Simulation summary

PBE gives CdI2-type iron(II) bromide (at the lattice parameters of CoBr2) a calculated energy gap of 0.0 eV.

optB88-vdW predicts that α-lead(II) oxide (P4/nmm) has an elastic tensor component C13 of 17.37 GPa, an elastic tensor component C33 of 20.84 GPa, an elastic tensor component C44 of 14.46 GPa and a Poisson's ratio (Voigt–Reuss–Hill average) of 0.338.

SevenNet-l3i5 (machine-learned potential) predicts that InAsS2 (P-6m2) has a V/N of 24 A^3/atom.

HSE06 gives PbSbAsO6 (P312) (+1.2% equibiaxial strain in (0001)) a calculated E_g (direct) of 3.433 eV.

PBE predicts that ordered Mg0.5Cd0.5Se0.75Te0.25 (P3m1) (+3.6% (0001) biaxial strain, out-of-plane dimension fixed) has a lowest optical-branch frequency at the BZ center (negative for an imaginary mode) of 32.66 cm⁻¹.

PBE0@PBE gives vacancy-ordered double perovskite cesium tellurium iodide (+1.2% shear deformation between [110] and [001]) a calculated E_g (direct) of 2.784 eV.

LDA gives the tungsten molybdenum chromium nitride WMo6CrN8 (Pm) (+2% equibiaxial strain in (001)) a distance from N to its farthest first-shell neighbor of 2.219 Å and a perpendicular strain ε_⊥ along the (001) normal of -1.085 %.

r2SCAN gives manganese distannide (I4/mcm) an electronic density of states near the Fermi level (within about 0.2 eV) of 0.633 states/eV per atom, a spin polarisation near the Fermi level of -36.97 % and a largest on-site spin moment of 3.652 μ_B. When it is measured, the ordered moment is 2.33 μB (for Mn, neutron diffraction).

PBEsol gives the rubidium osmium selenide RbOs2Se6 (Fd-3m) a heat of formation of 0.0 eV/atom.

PBEsol predicts that the barium titanium tin oxide Ba3Ti2SnO9 (P4/mmm) (remark: doubtful) has a hole effective mass (harmonic mean over directions) of 1.134 m0.

Tersoff (force field) predicts that ordered Si0.25Ge0.75 (P3m1) (-0.75% equibiaxial strain in (0001)) has a V/N of 22 A^3/atom.

PBEsol predicts that ordered Cd0.25Zn0.75O (Pm) (+2% [010] uniaxial strain) has a V/N of 13 A^3/atom.

rSCAN gives the lithium manganese rhodium oxide Li7Mn4RhO12 (C2) a magnetic moment per atom of 0.6 μB per atom.

PET-MAD-S 1.6+D3(BJ) (machine-learned potential) gives the beryllium mercury zinc selenide BeHg3Zn2Se6 (Cm) (remark: without LO-TO splitting) a maximum zone-center phonon frequency (no LO-TO splitting) of 478 cm⁻¹.

PBE gives dhcp palladium an elastic tensor component C13 of 125.8 GPa, an elastic tensor component C33 of 259.7 GPa and an elastic tensor component C44 of 36.05 GPa.

SevenNet-0+D3(BJ) (machine-learned potential) predicts that the scandium aluminum nitride Sc5AlN6 (C2/m) (-0.5% [100] uniaxial strain) has a strain energy of 0.258 meV/atom and a uniaxial tensile stress (negative in compression) of -1.550 GPa.